Compound, Space group, Case, Functional, Remark, Result, measured
cubic HfIn₃N₄, "Pm3̄m, No. 221", (110) plane strained biaxially by +1.6%, HSE06 hybrid DFT, -, density of states within about 0.2 eV of the Fermi energy 0.237 states/eV per atom; strain energy 4.233 meV/atom; ⟨σ∥⟩ (tension positive) 3.774 GPa, -
anhydrite (calcium sulfate), -, under uniaxial strain of +0.8% in the [100] direction, PET-OMat-S (machine-learned potential), -, strain energy 0.244 meV/atom; uniaxial stress (tension positive) 0.756 GPa, -
monoclinic CsRbLi₃Br₅, "Cm, No. 8", -, WC, -, average electron effective mass 0.35 m₀, -
monoclinic KRbCdZn₂Se₄, "Cm, No. 8", -, r2SCAN+D4, doubtful, hole effective mass (harmonic mean over directions) 0.767 m₀, -
cubic Sc₃GaO, "Pm3̄m, No. 221", -, r2SCAN+rVV10, -, ΔEf -1.70 eV atom⁻¹, -
trigonal RbKZn₂Sb₂, "P3̄m1, No. 164", -, PET-OMat-S (machine-learned potential), -, compression modulus 23 GPa, -
cubic zinc sulfide, -, under uniaxial strain of -2% in the [001] direction, r2SCAN+D4, -, volume 19.3 A^3/atom, unstrained ZnS (F-43m): volume = 19.84 Å³/atom (diffraction)
Y4In3GaSe2, Pm, -, r2SCAN meta-GGA, -, "density of states within about 0.4 eV of the Fermi energy 0.223 states/eV per atom; highest Γ-point phonon frequency of the simulation cell 228.7 1/cm; energy of mixing ΔE_mix (reference states: Y₂Ga₂Se and Y₂In₂Se, both in space group R3̄m) 9.565 meV/atom", -